First-principles data

* HfSi5N8 in R-3m: GFN1-xTB (tight binding) B_0 223 GPa
* CdZnO2 in P3m1: DFT (r2SCAN) cell length a 3.396 Å, c 11.27 Å, volumetric mass density 6.192 g/cm3, mean nearest-neighbour (NN) spacing 2.043 Å, distance from zinc to the closest atom in its first coordination shell 1.944 Å, maximum first-shell Zn–neighbour separation r_max 2.040 Å
* ordered Sn0.25Ge0.375Si0.375 in P3m1: SevenNet-l3i5 (machine-learned potential) C44 22.14 GPa, Poisson's ratio from the Hill-averaged bulk and shear moduli 0.311, Vickers hardness H_V from an empirical formula 3.787 GPa, longitudinal sound speed in the polycrystalline material 4.529 km s⁻¹, transverse acoustic velocity v_T in polycrystalline form 2.370 km s⁻¹, Debye temperature (elastic) 269.6 K
* Hf3GeO8 in Pmm2, at 12 GPa: DFT (PBEsol) volume 10.1 Å^3/atom
* RuAl2 in I4/mmm, -1% biaxial strain in the (001) plane: optB88-vdW min. optical phonon freq. at Γ (imag. as negative) 245.2 cm⁻¹
* cubic antiperovskite Ca3SnO, +1.5% biaxial strain in the (001) plane: MACE-MPA-0+D3(BJ) (machine-learned potential) volume 22.7 Å^3/atom [expt.: unstrained Ca3SnO (Pm-3m): volume 22.59 Å³/atom (diffraction)]
* ordered In0.25Al0.75As0.5P0.5 in C2: DFT (PBEsol) cell length a 12.63 Å, b-axis lattice constant 5.669 Å, c 5.670 Å, volumetric mass density 3.722 g/cm3, mean nearest-neighbour (NN) spacing 2.412 Å, conventional unit cell angle β 116.5 deg
* Ta2WC3 in C2/m, +1% biaxial strain in the (001) plane: DFT (PBEsol) cell length a 13.71 Å, b-axis lattice constant 3.151 Å, c 6.185 Å, volumetric mass density 14.87 g/cm3, mean nearest-neighbour (NN) spacing 2.202 Å, distance from carbon to the closest atom in its first coordination shell 2.194 Å
* TlCu2TaS4 in Ama2: DFT (PBEsol) volume 22.4 Å^3/atom [expt.: volume 23.07 Å³/atom (diffraction)]
* YScAlN3 in P3m1: DFT (r2SCAN) m_h* (harmonic average over directions) 0.436 m_e, G_H 120.4 GPa, Hill Young's modulus E_H 302.1 GPa, C11 374.3 GPa, C12 137.5 GPa
* ZrTiSi4 in F222, +1.6% biaxial strain in the (010) plane: MS2 volume 15.7 Å^3/atom
* CdCl2-type NiCl2: DFT-LDA largest atomic spin magnetic moment 1.353 μB [expt.: ordered moment 2.11 μB (CdCl2 type, for Ni)]